Simulation summary

HSE06 on r2SCAN geometries predicts that an O atom (bonded to 1 Ga and 2 Zn; 3.01 Å from the defect) at an O vacancy holding two H (charge 0; as two H on metals; the missing O was bonded to 1 Ga and 2 Zn; nearest metals Zn at 1.7 Å, Ga at 2.2 Å, Zn at 2.6 Å, Zn at 3.3 Å and Ga at 3.7 Å) in low-density a-InGaZnO4 model with ρ = 5.53 g·cm⁻³ (remark: such values missed their lab check; a learned potential made the glass; includes a lasting rearrangement of the glass) has a C_Q(¹⁷O) of 5.32 MHz.

DFT (PBEsol) predicts that the band of the Si-Se stretch of SeH bonded to Si (mixed with the motion of the slab's own bonds; one mode per cell) at the reacting site after the step H2Se(g) → SeH* + H* (at the two atoms of one dimer (bare Si and bare Si)) on otherwise Cl-terminated Si(001)-2×1 (simulation cell of 2.4 nm²) (remark: the product may have lower forms) has an average interatomic distance in the bonds that stretch of 2.285 angstrom.

HSE06 on r2SCAN+rVV10 geometries predicts that W-substituted orthorhombic Pca2_1 Hf0.5Zr0.5O2 (W on 6.25% of cation sites) compensated by vacancies on 3.12% of cation sites (zero stress, single Zr15Hf14W2O64 SQS, homogeneous polarization switching via the tetragonal phase) (remark: the tetragonal structure is distorted) has a computed energy gap (at the transition state) of 4.2 eV.

r2SCAN meta-GGA gives Ru in an interstitial position (Ru_{i}) in Mo2N in I41/amd, tetragonal (remark: not checked against measurements; the host's order may not be its lowest; the perfect host can distort, which makes this less sure; a lower, rearranged form of the interstitial may be missing; a lower, disordered structure isn't counted) a solution energy of Ru relative to bulk Ru of 5.04 eV.

transition-state theory on optB88-vdW//r2SCAN+rVV10 gives (cyclopentadienyl)tris(dimethylamido)hafnium adsorbed on a full inhibitor layer of 1-hexyne (bound by BuCCH → C6H9* + ½ H2; 6.3 per nm²) on bare Ru(0001) surface (supercell area of 1.57 nm²) (remark: not checked against measurements; with estimated vibrations) a log10 of the rate constant for non-dissociative desorption in s⁻¹ at 150 °C of 10.8 and a log10 of the rate constant for non-dissociative desorption in s⁻¹ at 250 °C of 12.4.

HSE06 hybrid DFT gives Te-site As (AsTe) in 2H-MoTe2 (μi = μi(pure element) for every species) (remark: not checked against measurements) a formation energy (EF = Eg/2) of 0.55 eV, a favored charge state for the Fermi level at the gap center of -1 e, an E_form at the VBM (q = 0) of 0.88 eV and an E_form at the VBM (q = -1) of 1.15 eV.

r2SCAN meta-GGA gives polar orthorhombic (Pca21) HfO2 with Ti on 6.25% of the cation sites ((001) film at 0% biaxial strain, one quasi-random Hf30Ti2O64 cell) (remark: not checked against measurements) a mean static dielectric constant at fixed strain of 24.2, an εzz^S (static, z along the film normal) of 25.1, an average ion-clamped dielectric constant ε∞ of 4.84, a static k value along the long a-axis at fixed strain of 20.9, a static dielectric constant along b at fixed strain of 26.5 and a static dielectric constant along the polar c axis at fixed strain of 25.1.

B2GP-PLYP-D3(BJ)//ωB97X-D3(BJ) predicts that the production of Si2H5⁻ plus NiPr2 by dissociative attachment of a free electron to vapor-phase Si2H5(NiPr2) (parent molecule: (diisopropylamino)disilane) (remark: not checked against measurements) has a minimum energy thermochemically required for the reaction at 0 K of 1.94 eV.

transition-state theory on rev-vdW-DF2//r2SCAN+rVV10 predicts that phenylphosphonic acid adsorbed on methylated amorphous SiO2 (a model of SiOCH), with 2.8 Si-CH3 and 1.4 OH per nm² (1.45 nm² cell, gas at 10 Pa) (remark: not checked against measurements; one patch of a glass that a learned potential made; the slab may have a lower form) has a log10 of the fractional coverage of physisorbed or chemisorbed intact molecules in equilibrium with the gas at 250 °C, not counting reactions of -3.1.

ωB97M-V//PBE0-D3(BJ) predicts that the gas-phase reaction SnMeF3 → SnF3 + Me has a BDE at 298 K of 300.0 kJ/mol, a G(products) − G(reactants) at 298 K and 1 bar of 255 kJ/mol, a G(products) − G(reactants) at 500 K and 1 bar of 222 kJ/mol and a G(products) − G(reactants) at 700 K and 1 bar of 190 kJ/mol.

ωB97M(2)//PBE0-D3(BJ) gives the gas-phase reaction PtF4 → PtF3 + F (remark: not checked against measurements; spin-orbit coupling is treated only roughly) a ΔrH(298 K) of 277.5 kJ/mol.

r2SCAN meta-GGA predicts that polar orthorhombic (Pca2_1) HfO2, Al on 6.25% of cation sites, Sc on 6.25% of cation sites, compensating O vacancies on 3.12% of O sites (no applied stress, random alloy modelled by one Hf28Al2Sc2O62 SQS, single-domain, axis convention: 1 the longest axis, 3 parallel to P on the fluorite-referenced branch) (remark: not checked against measurements) has an elastic modulus C44 of 48 GPa, an elastic modulus C55 of 34 GPa and an elastic modulus C66 of 70 GPa.

ωB97M-V//ωB97X-D3(BJ) predicts that the gas-phase dissociative electron attachment e⁻ + GeCpMe3 → GeMe3 + Cp⁻ (remark: not checked against measurements) has a minimum energy thermochemically required for the reaction at 0 K of 0.98 eV.

detailed balance with unit sticking on r2SCAN+rVV10//rev-vdW-DF2 gives Al(iPr-amd)I2 adsorbed on Al-terminated θ-CuAl2(001) (iPr-amd: N,N'-diisopropylacetamidinate) (remark: the same calculation in rev-vdW-DF2 missed its lab check on binding energies; some starts fell apart, so it may be short-lived) a desorption rate constant at 200 °C, log10(k/s⁻¹) of 6.1, a desorption rate constant at 300 °C, log10(k/s⁻¹) of 8.8 and a desorption rate constant at 400 °C, log10(k/s⁻¹) of 10.6.

r2SCAN meta-GGA gives a Ga atom (with a share of the trapped electrons; neighbours O at 1.83, 1.90 and 1.99 Å; nearest metal In at 2.57 Å; 2.92 Å from the defect) at interstitial H (charge -1; as a hydroxyl; nearest metals Zn at 2.4 Å, Zn at 2.5 Å, Zn at 2.8 Å, In at 2.9 Å and Ga at 2.9 Å) in amorphous indium gallium zinc oxide with an atomic ratio of In:Ga:Zn = 1:3:2 (remark: not checked against measurements; a learned potential made the glass; metals trap two of the electrons, and in HSE06 such forms are almost never as stable as charge +1; without the cell's charged background, about 0.2 eV higher per unit of positive charge; with the core hole its sign may differ) an initial-state ΔBE(Ga 1s) vs. the Ga mean in the defect-free film of -0.03 eV and a ΔEB(Ga 1s, initial state) with respect to the same site in the defect-free cell of -0.12 eV.

ωB97M-V/SMD//B3LYP-D4 gives the intermediate in the aqueous cleavage of the Si-N bond of Si(NH2)2(OH)-NH2 (a cluster model of silicon nitride) by water (3 further explicit waters, in pure water, associative path; at this point: adduct) a Wiberg index of the scissile Si–N bond to the leaving group of 0.39, an IAO net charge q(Si) of the central atom of 1.76 e and a leaving-nitrogen IAO charge of -0.77 e.

transition-state theory on rev-vdW-DF2//r2SCAN+rVV10 gives HfCl4 adsorbed on bare NiAl(110) (0.92 nm² cell, gas at 10 Pa) (remark: not checked against measurements) a log10 of the fractional coverage of physisorbed or chemisorbed intact molecules in equilibrium with the gas at 250 °C, not counting reactions of -0.6.

r2SCAN (VASP) predicts that Ge_Si at the (4,1) SF on (0001) in CSi in P63mc, hexagonal (4H polytype, Zhdanov notation read towards the Si face, charge state 0) has a QTAIM charge of Ge in the site adjacent to the fault plane of 1.5 e, a closest germanium–carbon contact at the position nearest the plane of the fault of 1.953 angstrom, a distance of the Ge atom from its nominal position when occupying the site nearest the fault plane of 0.00 angstrom, a Bader charge of Ge far from the fault of 1.5 e, a distance from Ge to its nearest C neighbor in the bulk-like region far from the fault of 1.955 angstrom and an off-site shift Δr(Ge) at a site remote from the fault of 0.00 angstrom.

B3LYP-D4/C-PCM predicts that the third transition state in the aqueous cleavage of the Si-O bond of Si(OSiH3)F2-OSiH3 (a cluster model of SiO2) by NH2OH (by its O) (3 further explicit waters, etchant at 1 mol/L, associative path; at this point: 3 H transfers) has a Si–O(leaving group) distance of 1.757 angstrom and a magnitude of the imaginary wavenumber of 538 cm-1.

r2SCAN+rVV10 + transition-state theory with a kT/h prefactor gives the As_2O≡Ga• defect near the interface of Al2O3 on cation-ended In0.5Ga0.5As(001) (0.5 Å into the In0.5Ga0.5As from interface 1, the upper cation-terminated (001) face of In0.5Ga0.5As against Al2O3, total charge 0, reaction: Ga• + H2 → Ga-H + H) (remark: one path at one site in one model; the released atom ends up bonded, not free; not checked against measurements) an order of magnitude, log10(k/s⁻¹), of the forward rate with zero-point vibrational energy correction at 125 °C of 2.5 and an order of magnitude, log10(k/s⁻¹), of the forward rate with zero-point vibrational energy correction at 400 °C of 7.0.

B2GP-PLYP-D3(BJ)//ωB97X-D3(BJ) gives the gas-phase dissociative electron attachment e⁻ + GaMe2Ph → GaMe2⁻ + Ph (remark: not checked against measurements) a minimum energy thermochemically required for the reaction at 0 K of 2.89 eV.

r2SCAN meta-GGA gives an In atom (bonded to 6 O at 2.13 to 2.45 Å) in In-Ga-O in the amorphous phase (In:Ga at. ratio 1:1) (quenched sample no. 1, free of defects) (remark: such values missed their lab check, which had only other elements; a learned potential made the glass) a ¹¹⁵In quadrupole coupling C_Q (eQV_zz/h) of 126 MHz and a ηQ of 0.81.

Measurements on Mo3Si (Pm-3n) find a formation enthalpy of -125.2 kJ/mol, or -0.3244 eV/atom (298 K, combustion calorimetry). r2SCAN+rVV10//rev-vdW-DF2 predicts that Cr3Si-type Mo3Si has an E_f of -0.3 eV/atom.

PBEsol on r2SCAN+rVV10 geometries predicts that a T-phase (P4mm) PbZr0.5Ti0.5O3 (001) layer between two grounded Cu (001) contacts (17 cation planes thick, ending in PbO, ordered alloy, fcc Cu strained to fit the film, single domain) (remark: not checked against measurements; an interface reacted) has an internal electric field along the film normal (positive along the polarization) of -0.4 MV/cm.

r2SCAN ΔSCF on r2SCAN+rVV10 geometries predicts that a surface O atom (bonded to Ir, and to C of the adsorbate; 0.8 Å above the adsorbate-free surface's top heavy atom) beside reacted pyridine (split into C5H4N (on Ir and O) and H (on Ir)) on Ir(111)-(2×2)-O (θ = 1/4, fcc sites) (adsorbed at an areal density of 0.98/nm²) (remark: its lab check passed, but had no case like this; other products may be lower) has an O 1s binding energy (referenced to the Fermi level, calibrated to one measured line) of 530.73 eV.

LAK on r2SCAN geometries predicts that a Ga atom (bonded to 4 O; 3.53 Å from the defect) at interstitial H (charge -1; as a hydroxyl; nearest metals Zn at 2.2 Å, Zn at 2.7 Å, In at 2.7 Å, Zn at 2.7 Å and Zn at 2.8 Å) in amorphous indium gallium zinc oxide with an atomic ratio of In:Ga:Zn = 1:1:4 (remark: such values missed their lab check; a learned potential made the glass; it may ionize in a larger cell; metals trap two of the electrons, and in HSE06 such forms are almost never as stable as charge +1) has a ⁷¹Ga quadrupole coupling C_Q (eQV_zz/h) of 15.0 MHz.

r2SCAN + SOC gives CdSr in Pm-3m, cubic (r2SCAN-relaxed structure) a ρ₀λ product (constant mean free path approximation) of 14.1 ×10⁻¹⁶ Ω m².

DFT-LDA gives polar orthorhombic (Pca21) Hf0.5Zr0.5O2 with Ca on 3.12% of the cation sites and compensating vacancies on 1.56% of the O sites ((111)-oriented film at -2% biaxial strain, single Zr16Hf15CaO63 special quasirandom structure) (remark: not checked against measurements) a mean static dielectric constant at fixed strain of 22.5, an εzz^S (static, z along the film normal) of 23.8, an average ion-clamped dielectric constant ε∞ of 5.27, a static k value along the long a-axis at fixed strain of 19.2, a static dielectric constant along b at fixed strain of 23.3 and a static dielectric constant along the polar c axis at fixed strain of 24.9.

LAK with a full core hole on r2SCAN geometries predicts that an O atom (of a hydroxyl; neighbours Zn at 1.97 Å (which has 4 O), In at 2.15 Å (5 O); H at 0.970 Å; 0.97 Å from the defect) at interstitial H (charge +1; as a hydroxyl; nearest metals Zn at 2.5 Å, In at 2.5 Å, Zn at 2.8 Å, In at 2.8 Å and Zn at 2.8 Å) in amorphous In-Ga-Zn oxide (In:Ga:Zn = 1:3:6) (1 eV broadening, energy scale calibrated to ZnO's measured peak) (remark: not checked against measurements; a learned potential made the glass) has an O K-edge absorption cross section at the 1st of 2 peaks of 0.84 Mb and an O K-edge XANES peak height (absolute cross section, 2nd of 2 peaks) of 1.50 Mb.

RPBE//rev-vdW-DF2 predicts that the decomposition of surface-bound SiH3I to surface-bound SiH3 and iodine adatom on Cu(111) has an apparent activation energy relative to the gas-phase reactant of 0.43 eV.

r2SCAN-D4//ωB97X-D3(BJ) gives the gas-phase reaction e + AsOCl → AsCl + O⁺ + 2e (remark: not checked against measurements) a minimum energy thermochemically required for the reaction at 0 K of 18.90 eV.

r2SCAN with semicore states gives an O atom (bonded to 1 In, 1 Ga and 1 Zn at 1.83 to 2.11 Å) in amorphous indium gallium zinc oxide with an atomic ratio of In:Ga:Zn = 2:1:1 (quenched sample no. 7, free of defects) (remark: such values missed their lab check; a learned potential made the glass) a C_Q(¹⁷O) of 2.92 MHz.